1. cubic CdNi4Y in F-43m: PET-OMat-S (machine-learned potential) volume per atom 14.4 Å³ per atom
2. Hf8NiPd in P4/mmm, -1% uniaxial strain along [110]: DFT-PBEsol volume per atom 19.4 Å³ per atom
3. HgZn3S2Se2 in Pmm2: DFT-PBEsol volume per atom 22.2 Å³ per atom
4. Ir3Si2 in P-3m1, +2% biaxial strain in the (0001) plane: DFT (LDA) volume per atom 14.2 Å³ per atom
5. hexagonal Fe3GeU2 in P6_3/mmc: MACE-MPA-0 (machine-learned potential) volume per atom 14.9 Å³ per atom
6. tetragonal ordered CsCaP0.5As0.5 in P4mm: DFT-PBEsol volume per atom 34.7 Å³ per atom
7. tetragonal Ag2GeMgS4 in I-42m: DFT-PBEsol volume per atom 21.9 Å³ per atom
8. post-perovskite Fe2O3, biaxial ε∥ = +1.2%, (010) plane: DFT (r2SCAN) volume per atom 9.8 Å³ per atom [measured: unstrained Fe2O3 (R-3c): volume = 10.06 Å³/atom (diffraction)]
9. orthorhombic ordered Li0.5Na0.5TaO3 in Amm2: DFT-PBEsol volume per atom 12.3 Å³ per atom
10. Zr4Ir2Co in R-3m: DFT-PBEsol volume per atom 18.7 Å³ per atom
11. cubic NbW2 in Fd-3m: r2SCAN-L volume per atom 17.6 Å³ per atom
12. monoclinic GaS3Sb3Te3 in Pm, -0.5% [010] uniaxial strain: PET-OMat-S+D3(BJ) (machine-learned potential) volume per atom 26.5 Å³ per atom
13. R-Nb2O5 in C2/m: MACE-MPA-0+D3(BJ) (machine-learned potential) volume per atom 14.5 Å³ per atom [measured: volume = 14.64 Å³/atom (diffraction)]
14. orthorhombic Br4C in Cmc2_1: rev-vdW-DF2 volume per atom 30.7 Å³ per atom [measured: Br4C (C2/c): volume = 31.88 Å³/atom (diffraction)]
15. monoclinic Nb6Ti2Zr in C2/m: PET-OMat-S (machine-learned potential) volume per atom 18.5 Å³ per atom
16. TaNbAs2 in Pc: DFT (r2SCAN) volume per atom 17.5 Å³ per atom